First-principles data

* Al<sub>4</sub>PN<sub>2</sub>As [Amm2, orthorhombic]: TPSS (remark: doubtful: it includes the strain energy of another functional's geometry) mixing energy relative to Al<sub>4</sub>P<sub>3</sub>As and Al<sub>4</sub>N<sub>3</sub>As in the Amm2 structure 77.53 meV per atom
* ThSiO<sub>4</sub> [I4<sub>1</sub>/amd, tetragonal]: r2SCAN meta-GGA incompressibility 177 GPa
* BiSbTe<sub>3</sub> [C2/m, monoclinic]: r2SCAN meta-GGA Sb–neighbour distance averaged over the 6 closest atoms 3.222 Å
* η-Zr<sub>4</sub>Pd<sub>2</sub>O, C on the O site, 1 in 4: RPBE (remark: doubtful: it includes the strain energy of another functional's geometry) energy of substitution 2.83 eV
* TiSn<sub>2</sub>S<sub>4</sub>Se<sub>2</sub> [Cm, monoclinic]: r2SCAN+rVV10 heat of formation -0.81 eV atom⁻¹
* MgPbO<sub>2</sub> [P4mm, tetragonal], two-dimensional structure, 2 layers: HSE06@PBE (remark: doubtful) EA 1.84 eV
* CoPd(10-10) surface [P-3m1, trigonal], 9.1 Å film: r2SCAN meta-GGA calculated energy gap 0.00 eV; vs lab value: bulk Pd0.5Co0.5 (alloy): band gap = 0 eV (metallic, no gap)
* kesterite-type Cu<sub>2</sub>ZnSiSe<sub>4</sub>, Ga on the Zn site, 1 in 4: GGA-PBEsol energy of substitution 1.21 eV
* TiCl3, sheet: GGA-PBE vacuum work function 5.17 eV
* GeSi<sub>4</sub> [R-3m, rhombohedral], Mg on the Si site (site 4 of 4), 12.5% Mg: GFN1-xTB (tight binding) calculated E<sub>LUMO</sub> − E<sub>HOMO</sub> 0.000 eV
* hexagonal PtSn(10-10) surface, 7.1 Å film: optB88-vdW vacuum work function 4.36 eV
* 2H-ZnS(10-10) surface, 13.1 Å film: GGA-PBEsol surface formation energy 0.48 J/m^2
* LaZnSbO [P4/nmm, tetragonal], neutral Sb vacancy defect, 32-atom cell: mBJ calculated maximum bandgap in the neighbourhood of the Fermi energy 0.233 eV, calculated E<sub>LUMO</sub> − E<sub>HOMO</sub> 0.000 eV
* ZrVS<sub>4</sub> [Pc, monoclinic]: MACE-MPA-0 (machine-learned potential) heat of formation -0.99 eV atom⁻¹
* MgZnO<sub>2</sub> [P3m1, trigonal], Br on the O site (site 6 of 6), 1 in 18: PW91 (remark: doubtful: it includes the strain energy of another functional's geometry) energy of substitution 3.24 eV
* chalcopyrite CuInSe<sub>2</sub>(110) surface [I-42d, tetragonal], 6.2 Å film: PW91 IP 5.20 eV; vs lab value: CuInSe2 (I-42d): ionisation energy = 5.65 eV (single crystal, (011) face, photoelectron spectroscopy)
* AuAg [R-3m, rhombohedral]: GGA-PBEsol density of states within about 0.2 eV of the Fermi energy 0.273 states/eV per atom, mean Fermi speed 13.43 10⁵ m/s
* L10 PdAu [P4/mmm, tetragonal]: PW91 polarization-averaged intraband plasma energy 6.234 eV, unscreened plasma energy in the basal plane 6.409 eV, intraband plasma frequency ω<sub>p</sub> (E ∥ c) 5.866 eV, mean ρ<sub>0</sub> × λ over crystal directions 9.752 10⁻¹⁶ Ω m², (ρλ)_ab 8.738 10⁻¹⁶ Ω m², ρλ figure of merit for c-axis transport 12.70 10⁻¹⁶ Ω m²
* In<sub>2</sub>GaP<sub>3</sub> [Imm2, orthorhombic]: HSE06@PBE calculated lowest direct bandgap 1.627 eV
* CsLaS2 [R-3m], neutral S vacancy, under +2% of biaxial strain in the (0001) plane (on the ordered crystal's own axes), 28-atom cell, from the pure elements: GGA-PBEsol E<sub>form</sub> 4.57 eV
* TiS3, sheet: r2SCAN meta-GGA harmonic mean of the directional hole effective masses 0.455 m_e, in-plane ⟨Y<sub>2D</sub>⟩ 95.40 N/m
* In<sub>3</sub>NPAs(11-20) surface [P3m1, trigonal], 8.0 Å film: GGA-PBEsol surface formation energy 0.43 J/m^2
* rhombohedral NaNbO<sub>3</sub>(11-20) surface [R3c, rhombohedral], 10.8 Å film: GGA-PBEsol calculated energy gap 2.52 eV; vs lab value: bulk NaNbO3 (Pbcm): band gap = 3.48 eV
* Cr<sub>2</sub>Cl<sub>3</sub>Br<sub>3</sub>, two-dimensional structure: r2SCAN meta-GGA magnetization M 0.75 μB per atom
* K<sub>2</sub>Hg<sub>7</sub> [P-3m1, trigonal]: GGA-PBEsol density of states within about 0.4 eV of the Fermi energy 0.355 states/eV per atom
* keatite (SiO2) [P43212]: MACE-MPA-0+D3(BJ) (machine-learned potential) (remark: doubtful: it relaxed to a cell whose proportions differ from the given one's by over 8%) mean atomic volume 13.5 A^3/atom; vs lab value: volume = 13.22 Å³/atom (293 K, diffraction)
* Ag<sub>3</sub>Sb [Pmmn, orthorhombic], Si on the Sb site, under +1% of biaxial strain in the (010) plane, 12.5% Si: GGA-PBE unit cell dimension a 4.950 Å, b-axis lattice constant 5.910 Å, lattice constant c 5.440 Å, mean distance between the dopant and its 12 nearest neighbours 2.953 Å, change in cell volume per atom -0.951 %
* GeSi<sub>2</sub>C<sub>2</sub>Sn(11-20) surface [P3m1, trigonal], 5.2 Å film: MACE-MPA-0 (machine-learned potential) surface formation energy 0.93 J/m^2
* Al<sub>2</sub>NP [R3m, rhombohedral], neutral interstitial P, 28-atom cell: GGA-PBE (remark: doubtful: the moment doesn't fit the electron count, so bands are partly filled on this k-mesh) calculated E<sub>LUMO</sub> − E<sub>HOMO</sub> 0.000 eV
* B<sub>4</sub>Al<sub>4</sub>P<sub>6</sub>SbAs [Imm2, orthorhombic]: r2SCAN meta-GGA calculated density 3.258 g/cm3, average nearest-neighbour interatomic distance 2.147 Å, unit cell dimension a 7.110 Å, b-axis lattice constant 7.185 Å, lattice constant c 10.65 Å, As–neighbour distance averaged over the 4 closest atoms 2.255 Å
* Pd<sub>2</sub>Pt<sub>2</sub>Si<sub>3</sub>Ge [Pm, monoclinic]: DFT-LDA density of states within about 0.4 eV of the Fermi energy 0.262 states/eV per atom, mixing energy relative to PdPtGe<sub>2</sub> and PdPtSi<sub>2</sub> in the Pmc21 structure -0.339 meV per atom
* Fe<sub>2</sub>Co<sub>3</sub>(001) surface [C2/m, monoclinic], 11.9 Å film: GGA-PBEsol surface formation energy 2.99 J/m^2